trigonal Ti3Co2Cu in P-3m1 by PBEsol -> total magnetic moment per atom 0.1 Bohr magnetons per atom
cubic tungstic oxide in Pm-3m, under an applied pressure of 10 GPa by HSE06 -> a-axis lattice constant 3.746 angstrom, theoretical density 7.321 g/cc, mean NN distance 1.873 angstrom, smallest first-neighbour distance of tungsten 1.873 angstrom, maximum first-shell W–neighbour separation r_max 1.873 angstrom, ΔV/V_0 -3.403 %; vs measured: WO3 (P21/c) at ambient pressure: density 7.16 g/cm³ (crystalline, approximate); WO3 (Pm-3m) at ambient pressure: a = 3.772 Å (powder)
ZnRhTe in F-43m, +2.4% biaxial strain in the (110) plane by vdW-DF2 -> average v_F 4.906 10⁵ m/s, E(ε) − E(0) 3.891 meV/atom, mean biaxial stress (tension positive) 1.189 GPa
tetragonal U3Si2B2 in I4/mmm by HLE17 -> calculated E_gap 0.0 eV
orthorhombic NbCo in Pnma by PBEsol -> calculated E_gap 0.0 eV
monoclinic Sr2YBiO2Te3 in Cm, biaxially strained by +2.4% in the (001) plane by GLLB-SC -> calculated E_gap 3.2 eV
trigonal RuRh2Al3 in P-3m1, with the lattice vectors of RuNi2Al3 by r2SCAN+rVV10 -> electronic density of states near the Fermi level (within about 0.2 eV) 0.168 states/eV per atom
C22H12N2O2S in P-1, at 3 GPa by rVV10 (remark: doubtful: the cell may not be fully relaxed) -> effective mass of electrons 3.93 m₀
rhombohedral Co4ZnSi3 in R3, biaxially strained by -0.8% in the (0001) plane by r2SCAN -> out-of-plane strain ε_⊥ for the (0001) orientation 0.566 %
orthorhombic CrNi3Se2S2 in Cmm2 by SevenNet-l3i5 (machine-learned potential) -> Voigt–Reuss–Hill shear modulus 14.79 GPa, Young's modulus E in the Hill approximation 38.99 GPa, Hill-averaged Poisson ratio 0.318, longitudinal wave velocity of the polycrystalline aggregate 3.255 km s⁻¹, polycrystalline shear wave velocity 1.681 km s⁻¹, θ_D^el 214.4 K
tetragonal ordered Cs0.5K1.5S in I-42d by r2SCAN -> formation energy -1.2 eV atom⁻¹
monoclinic PtWS4 in C2/m by rev-vdW-DF2 -> formation energy -0.4 eV atom⁻¹
tetragonal BaZnSb2 in P4/nmm by TM (remark: doubtful: it includes the strain energy of another functional's geometry) -> formation energy -0.6 eV atom⁻¹
triclinic C52H32N6 in P-1, under an applied pressure of 1 GPa by DD-RSH-CAM -> calculated E_g (direct) 3.440 eV
tetragonal Sr2HfSnS6 in P4mm by SevenNet-0 (machine-learned potential) -> formation energy -1.3 eV atom⁻¹
HfNb3Si2Ge2 in Pm, +3.6% shear strain between [001] and [010] by r2SCAN -> mean NN distance 2.532 angstrom, smallest first-neighbour distance of hafnium 2.632 angstrom, maximum first-shell Hf–neighbour separation r_max 2.787 angstrom
monoclinic VTeS in P2/m, ferromagnetic order by HISS -> total magnetic moment per atom 0.4 Bohr magnetons per atom
rutile MgF2 in P42/mnm, -3% biaxial strain in the (001) plane, other dimensions held by r2SCAN -> mean NN distance 1.914 angstrom, smallest first-neighbour distance of magnesium 1.914 angstrom, maximum first-shell Mg–neighbour separation r_max 1.963 angstrom
orthorhombic ordered In0.75Ga0.25As0.5Sb0.5 in Fmm2 by LDA -> V/N 29 Å^3/atom
cubic Cs2TlRhCl6 in Fm-3m by HSE06 -> calculated E_g (direct) 3.134 eV, Voigt–Reuss–Hill shear modulus 9.29 GPa, Young's modulus E in the Hill approximation 24.16 GPa, stiffness matrix element C11 43.28 GPa, stiffness matrix element C12 8.58 GPa, stiffness matrix element C44 5.95 GPa
hexagonal CrCo3 in P63/mmc by PBEsol+DMFT -> calculated E_gap 0.0 eV
rhombohedral Pr2SeH4 in R-3m by r2SCAN -> V/N 14 Å^3/atom
RuCoCuAl in P4mm by r2SCAN -> lowest ω_opt(Γ) (< 0 if imaginary) 178.8 cm^-1
C34H28N4 in C2/m, at 6 GPa by rVV10 (remark: without LO-TO splitting) -> highest phonon wavenumber at q = 0 (without LO–TO splitting) 3225 cm^-1